First-principles data

1. B19 TiPd (space group Pmma): OFR2 volume 15.2 Å³ per atom; vs observed: TiPd (Pm-3m): volume 16.08 Å³/atom (diffraction)
2. α-dicobalt silicate: revPBE volume 11.0 Å³ per atom; vs observed: volume 10.51 Å³/atom (2 K, diffraction)
3. molybdenum(III) bromide (space group Pmmn): BLYP (remark: it relaxed far from the starting structure) volume 107.3 Å³ per atom; vs observed: volume 28.70 Å³/atom (298 K, diffraction)
4. shcherbinaite (divanadium pentoxide): B3LYP volume 14.7 Å³ per atom; vs observed: volume 12.80 Å³/atom (292 K, diffraction)
5. Sm<sub>4</sub>GaSbS<sub>9</sub> (space group Aea2): BLYP volume 25.0 Å³ per atom; vs observed: volume 22.52 Å³/atom (293 K, diffraction)
6. BaGa4Se7 (space group Pc): rev-vdW-DF2 volume 26.6 Å³ per atom; vs observed: volume 26.01 Å³/atom (93 K, diffraction)
7. claudetite (arsenious oxide) (space group P2<sub>1</sub>/c): r2SCAN0 volume 16.2 Å³ per atom; vs observed: volume 15.41 Å³/atom (diffraction)
8. spinel manganous ferrite: rVV10 volume 10.8 Å³ per atom; vs observed: volume 10.96 Å³/atom (diffraction)
9. Li<sub>2</sub>In<sub>2</sub>GeS<sub>6</sub> (space group Cc): LAK volume 23.7 Å³ per atom; vs observed: volume 22.29 Å³/atom (296 K, diffraction)
10. Magnéli phase tetravanadium heptoxide: PBE0 volume 10.1 Å³ per atom; vs observed: volume 9.82 Å³/atom (diffraction)
11. LaV<sub>2</sub>Al<sub>20</sub> (space group Fd-3m): LAK volume 16.6 Å³ per atom; vs observed: volume 16.99 Å³/atom (293 K, diffraction)
12. Ti<sub>2</sub>InC MAX phase: vdW-DF-cx volume 14.7 Å³ per atom
13. orthorhombic perovskite lanthanum scandium oxide: HSE06 volume 13.2 Å³ per atom; vs observed: volume 13.31 Å³/atom (diffraction)
14. IrGe (space group Pnma): rVV10 volume 16.6 Å³ per atom; vs observed: volume 15.37 Å³/atom (diffraction)
15. alpha-lithium metaborate: PBEsol volume 9.3 Å³ per atom; vs observed: volume 9.26 Å³/atom (diffraction)
16. yttrium trichloride (space group C2/m): PBE0 volume 35.5 Å³ per atom; vs observed: volume 31.05 Å³/atom (diffraction)
17. NaCl-type ytterbium(II) selenide: HSE06+D3 volume 24.8 Å³ per atom; vs observed: volume 22.67 Å³/atom (diffraction)
18. K2S (space group Fm-3m): HSEsol volume 32.8 Å³ per atom; vs observed: volume 33.65 Å³/atom (diffraction)
19. cubic perovskite potassium trifluoromanganate: BLYP volume 15.8 Å³ per atom; vs observed: volume 14.65 Å³/atom (293 K, diffraction)
20. hetaerolite (zinc manganese oxide): PBE0 volume 10.8 Å³ per atom; vs observed: volume 10.80 Å³/atom (diffraction)
21. BaV<sub>6</sub>O<sub>11</sub> (space group P6<sub>3</sub>/mmc): vdW-DF2 volume 11.5 Å³ per atom
22. antifluorite dipotassium selenide (space group Fm-3m): r2SCAN volume 37.7 Å³ per atom; vs observed: volume 37.69 Å³/atom (diffraction)
23. C15 LuRh<sub>2</sub>: HSEsol volume 16.5 Å³ per atom; vs observed: volume 16.99 Å³/atom (diffraction)
24. Cs<sub>3</sub>Nb<sub>2</sub>AsSe<sub>11</sub> (space group Cc): rev-vdW-DF2 volume 31.1 Å³ per atom; vs observed: volume 31.08 Å³/atom (diffraction)